{"formula": "trigonal Cs2PtC2", "sg": "P-3m1", "case": "+1.5% [0001] uniaxial strain", "observed": "unstrained Cs2PtC2 (P-3m1): volume 28.71 Å³/atom (diffraction)", "xc": "PET-OMat-S (machine-learned potential)", "volume [Å³ per atom]": 30.5}
{"formula": "orthorhombic W2MoN3", "sg": "Imm2", "case": "+2.4% (001) biaxial strain", "xc": "r2SCAN meta-GGA", "volume [Å³ per atom]": 10.5}